crystal & space group & system & method & result & measured \\
\hline
wurtzite BN & - & - & DFT-PBE & cell length a 2.555 Å; length of lattice vector c 4.225 Å; density ρ 3.452 g/cm³; average nearest-neighbor distance 1.567 Å; mean bond length at the N site for 4-fold coordination 1.571 Å & a = 2.55, c = 4.213 Å (w-BN, 298 K, X-ray structural analysis), density = 3.48 g/cm³ (wurtzite, 300 K) \\
MgCdGa4O8 & F-43m & Sn substituting for Ga, 25% Sn & DFT-PBE & cell length a 8.836 Å; mean dopant-site bond length (CN = 6) 2.158 Å; volume change per atom 7.829 % & - \\
HfS$_{3}$ & - & freestanding sheet & DFT-PBEsol & cell length a 3.569 Å; lattice parameter b 5.031 Å; geometric thickness (center to center of the outermost atoms) 5.843 Å & - \\
CdO$_{6}$Zn$_{5}$ & P3m1 & substitutional phosphorus impurity at the oxygen site (site 4 of 6), 4.17% P-doped & DFT-PBE & cell length a 3.341 Å; length of lattice vector c 16.53 Å; mean dopant-site bond length (CN = 4) 2.254 Å; volume change per atom 2.371 % & - \\
Ti2AlC MAX phase & P63/mmc & Mn substituting for Ti, 1 in 16 & DFT-PBEsol & cell length a 3.018 Å; length of lattice vector c 13.56 Å; mean dopant-site bond length (CN = 3) 1.988 Å; volume change per atom -1.890 % & - \\
Sb$_{4}$SeTe$_{5}$ & Pm & - & PBE+D3(BJ) & cell length a 7.335 Å; lattice parameter b 4.236 Å; length of lattice vector c 10.14 Å; lattice parameter β (conventional cell) 103.9 ° & - \\
CaBe2Ge2 & Cmme & - & DFT-PBE & cell length a 5.711 Å; lattice parameter b 5.716 Å; length of lattice vector c 9.896 Å & - \\
GaLiSe$_{2}$ & I$\bar{4}$2d & - & DFT-r2SCAN & cell length a 5.875 Å; length of lattice vector c 10.82 Å; density ρ 4.174 g/cm³; average nearest-neighbor distance 2.448 Å; minimum nearest-neighbour distance 2.415 Å & a = 5.863, c = 10.732 Å (single crystal, 296 K, single-crystal X-ray diffraction); GaLiSe2 (Pna21): density = 4.24 g/cm³ (single crystal, calculated from X-ray cell) \\
CN$_{3}$Ti$_{4}$ & R$\bar{3}$m & substitutional oxygen impurity at the nitrogen site (site 2 of 2), 16.7% O-doped & DFT-PBE & cell length a 3.023 Å; length of lattice vector c 29.71 Å; mean dopant-site bond length (CN = 6) 2.205 Å; volume change per atom 0.618 % & - \\
C$_{4}$GeSi$_{3}$Sn$_{2}$ & Cm & substitutional nitrogen impurity at the carbon site (next to 4 Sn), 1 of 12 replaced & DFT-PBEsol & cell length a 5.866 Å; lattice parameter b 3.386 Å; length of lattice vector c 14.55 Å; mean dopant-site bond length (CN = 4) 2.154 Å; volume change per atom -0.294 % & - \\
PtSe$_{2}$Te$_{2}$Zr & Pm & - & PBE+D3(BJ) & cell length a 5.857 Å; lattice parameter b 3.845 Å; length of lattice vector c 6.382 Å; density ρ 8.085 g/cm³; average nearest-neighbor distance 2.613 Å; lattice parameter β (conventional cell) 91.70 ° & - \\
YScInN3 & P2/m & - & DFT-PBEsol & cell length a 5.758 Å; lattice parameter b 3.327 Å; length of lattice vector c 7.963 Å; density ρ 6.329 g/cm³; average nearest-neighbor distance 2.307 Å; lattice parameter β (conventional cell) 90.04 ° & - \\